Computed values

## Ti6Zr4Cs8Si6O35Te (space group P1, no. 1)
DFT (r2SCAN) results
bulk modulus: 53 GPa

## VHfO4 (space group C2/m, no. 12)
DFT (r2SCAN) results
remark: the magnetic order is undecided
net moment: 0.17 μB per atom

## Pd2ScLu (space group Fm-3m, no. 225), Vac_Pd×
DFT (r2SCAN) results
change of the net moment by a vacancy: 0.00 μB

## BaYCuSe3 (space group P21/m)
DFT (r2SCAN) results
density: 5.37 g/cm³
energy above competing phases: 28 meV/atom
cohesive energy: 4.76 eV/atom

## Ga4AsPS3 (space group Pca2_1, no. 29), (110) face
r²SCAN+rVV10 results
surface energy: 0.61 J/m²

## Os3Ge4As3 (space group Im-3m, no. 229)
DFT (r2SCAN) results
net moment: 0.00 μB per atom

## Nb10O23 (space group C2/m, no. 12), (201) face
DFT (r2SCAN) results
surface energy: 0.76 J/m²

## SnIn7Sc7SrF48 (space group P1, no. 1)
r²SCAN0 results
volume: 16.0 Å³ per atom

## Pt2B (space group Pnnm), (101) surface
DFT (r2SCAN) results
work function: 5.47 eV

## Dy2O2S (space group P6_3/mmc, no. 194)
DFT (r2SCAN) results
energy of formation: -3.55 eV per atom
experiment: Dy2O2S (P-3m1): formation enthalpy = -1762 kJ/mol (powder, average of compiled experimental values)

## HfCaSr3O6 (space group R-3c, no. 167), (11-20) face
DFT (r2SCAN) results
surface energy: 0.94 J/m²

## VCoCa6N6 (space group R3, no. 146)
DFT (r2SCAN) results
remark: the magnetic order is undecided
net moment: 0.14 μB per atom

## MoHg7P13 (space group P-3)
DFT (r2SCAN) results
remark: the magnetic order is undecided
largest atomic moment: 1.98 μB
magnetisation: 0.07 T
lead of parallel spins over the best other order: 0.0 meV per magnetic atom

## AgNaGeF6 (space group P-31c, no. 163)
hybrid DFT (HSE06) results
net moment: 0.00 μB per atom

## Au3Co2Ta3 (space group P4/mmm, no. 123)
DFT (r2SCAN) results
density: 16.31 g/cm³
energy above competing phases: 25 meV/atom
cohesive energy: 5.57 eV/atom
states at Fermi level: 0.56 per eV per atom

## LaSr4AsSe4 (space group I4/mmm, no. 139)
r²SCAN+rVV10 results
net moment: 0.00 μB per atom

## CuPd4MgLi4 (space group Cmmm, no. 65)
DFT (PBEsol) results
net moment: 0.00 μB per atom

## LiNi2MnO4 (space group Cmmm)
r²SCAN+U results
largest atomic moment: 3.36 μB
magnetisation: 0.00 T
lead of parallel spins over the best other order: -92 meV per magnetic atom

## HfHgCuNaO4 (space group P2/m, no. 10)
hybrid DFT (HSE06) results
energy of formation: -1.85 eV per atom

## Rh2Ni3 (space group Immm, no. 71), (001) face
DFT (r2SCAN) results
work function: 4.61 eV

## NiZnCuTeO6 (space group Ibca, no. 73)
hybrid DFT (HSE06) results
calculated band gap: 2.98 eV

## NaLi3Rh2O6 (space group C2/m), (10-1) surface
DFT (r2SCAN) results
work function: 4.33 eV

## AlVO4 (space group C2/m)
DFT (r2SCAN) results
bulk modulus: 175 GPa

## Li4Cd3Ga (space group P-4m2)
r²SCAN+rVV10 results
calculated band gap: 0.00 eV

## InAlO3 (space group P63/mmc), interstitial H
r²SCAN, against HSE06's band edges results
defect's donor level, below the conduction-band bottom: 0.41 eV
defect's deepest level, from the nearer band edge: 0.41 eV
defect's acceptor level, above the valence-band top: 3.64 eV
formation energy of interstitial H⁺ at the valence-band top, from H2 gas: -1.36 eV

## C16 NiZr2, (321) face, nonmagnetic calculation
DFT (r2SCAN) results
surface energy: 1.99 J/m²

## InZnAsTe (space group Pmn2_1, no. 31), (010) face
r²SCAN+rVV10 results
ionization potential: 5.20 eV

## Rb4SnGeSi2 (space group I-4)
hybrid DFT (HSE06) results
calculated least direct gap: 1.72 eV
calculated band gap with spin-orbit coupling: 1.56 eV

## Pt3Pd3Na2GeSi3 (space group Pm, no. 6)
DFT (r2SCAN) results
density: 9.13 g/cm³
energy above competing phases: 1 meV/atom
cohesive energy: 4.76 eV/atom
states at Fermi level: 0.25 per eV per atom

## TiAlAsO6 (space group P312, no. 149)
hybrid DFT (HSE06) results
calculated least direct gap: 3.99 eV
calculated band gap with spin-orbit coupling: 3.42 eV
density: 4.92 g/cm³
energy above competing phases: 103 meV/atom

## CaY2ZnAl2Hf2O12 (space group I-42d)
an estimate of Ce³⁺'s light (r²SCAN+U ΔSCF and a learned potential's force constants) results
estimated Stokes shift of Ce³⁺: 0.27 eV
estimated width of each of Ce³⁺'s two emission bands at 300 K: 220 meV

## L21 AlHfCo2, (221) face
DFT (r2SCAN) results
surface energy: 2.68 J/m²